DFT results

* vanadium dioxide fluoride (P212121): r²SCAN+rVV10 formation energy from the elements -2.67 eV per atom
* HgZnSnGeP4 (I-4): r²SCAN+rVV10 formation energy from the elements -0.14 eV per atom
* Ge2Ni3Si (P21/c): DFT-r2SCAN formation energy from the elements -0.32 eV per atom
* B24Li5Ti10 (P2/m): DFT-r2SCAN formation energy from the elements -0.89 eV per atom
* C27W26 (Amm2): DFT-r2SCAN formation energy from the elements -0.07 eV per atom
* L12 Pt3Sn: DFT-PBEsol formation energy from the elements -0.40 eV per atom; vs experiment: formation enthalpy -200 kJ/mol (give or take 0.022, at 298 K, by direct calorimetry)
* GeHg2SeTe3 (P-4): DFT-r2SCAN formation energy from the elements -0.17 eV per atom
* NbTcOsAl (F-43m): DFT-r2SCAN formation energy from the elements -0.50 eV per atom
* Mg3BeAl4Si4C9 (Cmcm): DFT (LDA) formation energy from the elements -0.13 eV per atom
* AgOsPt (R-3m): DFT-r2SCAN formation energy from the elements 0.02 eV per atom
* PtTe5 (P2/m): r²SCAN+rVV10 formation energy from the elements -0.17 eV per atom
* Ca2Pd2Sb (Immm): DFT-PBEsol formation energy from the elements -0.86 eV per atom
* calcium scandium oxide (Pnma): DFT-r2SCAN formation energy from the elements -3.69 eV per atom
* Y2Zr7N10 (P63/mmc): DFT-r2SCAN formation energy from the elements -1.82 eV per atom
* Sr2MnSn2O8 (C2/m): r²SCAN+U formation energy from the elements -2.40 eV per atom
* 2H-stannic sulfide (P-3m1): r²SCAN+rVV10 formation energy from the elements -0.52 eV per atom; vs experiment: formation enthalpy -40 kcal/mol (298 K)
* AlAsSZn (Pmn21): DFT-r2SCAN formation energy from the elements -0.80 eV per atom
* CaOs6Ru45W4 (P-6m2): DFT-r2SCAN formation energy from the elements 0.03 eV per atom
* BaBiSc3 (I4/mmm): r²SCAN+rVV10 formation energy from the elements -0.47 eV per atom
* CuGa3Se5 (C222): r²SCAN+rVV10 formation energy from the elements -0.55 eV per atom
* ZnGeI4 (Cmcm): DFT-r2SCAN formation energy from the elements -0.45 eV per atom
* BaCeO4Sr (Pnma): DFT-r2SCAN formation energy from the elements -3.25 eV per atom
* Li2MgZnP2 (I-42d): DFT-r2SCAN formation energy from the elements -0.76 eV per atom
* Ta2S (P4/nmm): r²SCAN+rVV10 formation energy from the elements -0.70 eV per atom
* GeSeU2 (C2/c): r²SCAN+D4 formation energy from the elements -0.99 eV per atom
* barium metaborate (R-3): DFT-r2SCAN formation energy from the elements -2.89 eV per atom
* LaRu3Ta2 (P6/mmm): DFT-r2SCAN formation energy from the elements -0.28 eV per atom
* Be4GeN8Si3 (P1): DFT-r2SCAN formation energy from the elements -1.24 eV per atom
* Ag4MnO32Ru3S8 (C2/m): DFT-r2SCAN formation energy from the elements -1.23 eV per atom
* As3Ge2KO12 (R-3): DFT-PBEsol formation energy from the elements -1.47 eV per atom
* Y2Zr3Ta2C6 (R-3m): DFT-r2SCAN formation energy from the elements -0.79 eV per atom
* Cd2HoNaO4 (Cmmm): DFT-r2SCAN formation energy from the elements -2.16 eV per atom